Calculated properties

With SCAN, we obtain for the (100) surface of Al2PAs (space group Pca21) (13.6 Å film) an electron affinity (EA) of 4.12 eV. With PET-OMat-S (machine-learned potential), we obtain for Pb_Te⁰ (site 4 of 7) in Pb3CdSn3Te7 (space group #1) (28-atom cell, from the pure elements) an energy of formation of 1.84 eV. Calculations on chalcopyrite silver aluminum sulfide with GGA-PBEsol yield a second-order elastic constant C44 of 25.11 GPa, a Hill-averaged Poisson ratio of 0.372, a longitudinal wave speed cL in a polycrystal of 5.077 km s⁻¹, a transverse sound velocity vt of the polycrystalline aggregate of 2.291 km s⁻¹ and a Debye temperature from elastic constants of 280.0 K. With GGA-PBEsol, we obtain for Rb2AgAuH6 (space group #139) a Debye temperature from elastic constants of 200.0 K. With HSE, we obtain for RbLi2AcBiSb (space group #12) a mean bond length at the Bi site for 3-fold coordination of 2.845 angstrom and a mean bond length at the Sb site for 3-fold coordination of 2.799 angstrom. With PET-MAD-S 1.6 (machine-learned potential), we obtain for Y5Ag (space group #123) an average volume per atom of 30.2 Å³/atom. With optB86b-vdW, we obtain for v_Cu⁰ (site 4 of 5) in NiCu7 (space group #10) (32-atom cell) a near-Fermi-level density of states (DOS, window half-width ≈ 0.4 eV) of 0.464 states/eV per atom. With PET-MAD-S 1.6 (machine-learned potential), we obtain for the (110) surface of Hf3Zn2 (space group #123) (9.1 Å film) a surface energy σ of 1.94 J/m^2. With r²SCAN, we obtain for a neutral Zn interstitial in CdZnSe2 (space group C2) (36-atom cell) a computed maximum gap around the Fermi energy of 0.539 eV and a computed HOMO-LUMO energy gap ΔEHL of 0.000 eV. In experiments on undoped CdZnSe2 (alloy, F-43m), the band gap is 2.1 eV (experimental value quoted from Adachi's 2009 compilation). Calculations on calcium metaniobate (space group #12) with LDA (remark: doubtful: it includes the strain energy of another functional's geometry) yield a heat of formation of -3.24 eV atom⁻¹. Measurements on CaNb2O6 (Pbcn) find a formation enthalpy of -2664 kJ/mol (powder, 298.15 K). Calculations on the (001) surface of AuAlS2 (space group #15) (5.8 Å film) with GGA-PBEsol yield an electron affinity (EA) of 3.95 eV. With SevenNet-l3i5 (machine-learned potential), we obtain for La3RhIn4 (space group #229) an ω_max(Γ) of the simulation cell of 138.8 cm^-1.